Simulation summary

Q: What does r2SCAN+rVV10 give for cubic Rb2IrCl6 (rubidium iridium chloride) in Fm-3m?
A: The calculated band gap is 0.00 eV.

Task: estimate the r2SCAN meta-GGA result for orthorhombic CeCrFeB6 (cerium chromium iron boride) in Imm2.
Answer: volume 9.1 Å³ per atom

Q: What does r2SCAN+rVV10 give for orthorhombic Na2CdSe2 (sodium cadmium selenide) in Pbcn?
A: The density is 3.98 g/cm³, the energy above competing phases is 33 meV/atom and the cohesive energy is 2.84 eV/atom.

Q: What does r2SCAN+rVV10 give for orthorhombic UO2(OH)2·H2O in Pnc2 (no spin)?
A: The volume is 11.3 Å³ per atom.

Task: estimate the r2SCAN meta-GGA result for tetragonal TlNi2Se2 (thallium nickel selenide) in I4/mmm (no spin).
Answer: density 7.92 g/cm³, cohesive energy 3.58 eV/atom and states at Fermi level 0.90 per eV per atom

Task: estimate the r2SCAN meta-GGA result for orthorhombic TlCuHfS3 (thallium copper hafnium sulfide) in Cmcm.
Answer: net magnetic moment 0.00 μB per atom

Q: What does DFT (PBE) give for cubic intermetallic Nd3Mg in Pm-3m?
A: The shear modulus is 21 GPa and the Young's modulus is 52 GPa.

Q: What does r2SCAN+U give for monoclinic Na3Co2O5 (sodium cobalt oxide) in P21/m?
A: The formation energy is -1.44 eV per atom.

Task: estimate the r2SCAN+U result for monoclinic iron tetrapolyvanadate (Fe2V4O13) in C2/m.
Answer: volume 21.4 Å³ per atom
Measurements on Fe2V4O13 (P21/c) find a volume of 14.63 Å³/atom (153 K, diffraction).

Q: What does DFT (PBE) give for hexagonal lithium phosphide in P63/mmc?
A: The volume is 14.6 Å³ per atom.
Experiment gives it a volume of 14.63 Å³/atom (167 K, diffraction).

Task: estimate the rev-vdW-DF2 result for BaI2 in P-3m1.
Answer: density 4.26 g/cm³
Experiment gives BaI2 (orthorhombic, Pnma) a density of 5.15 g/cm³ (298 K).

Q: What does r2SCAN+rVV10 give for K2HgSe2 in Ibam?
A: The volume is 31.9 Å³ per atom.

Task: estimate the r2SCAN meta-GGA result for rhombohedral PbPdF6 (lead palladium fluoride) in R-3.
Answer: density 5.98 g/cm³ and cohesive energy 3.36 eV/atom

Task: estimate the r2SCAN+rVV10 result for rhombohedral thallous sulfide (Tl2S) in R-3m.
Answer: formation energy -0.41 eV per atom
Measurements on Tl2S (anti-CdI2 type) find a formation enthalpy of -97 kJ/mol.

Task: estimate the r2SCAN meta-GGA result for hexagonal Cs15Mn2O3 (cesium manganese oxide) in P-6.
Answer: largest atomic moment 3.49 μB, magnetisation 0.00 T, size of the spin polarisation at Fermi level 0.0 % and lead of parallel spins over the best other order -55 meV per magnetic atom

Task: estimate the r2SCAN+rVV10 result for orthorhombic intermetallic Rh3Zn5 in Cmmm.
Answer: bulk modulus 178 GPa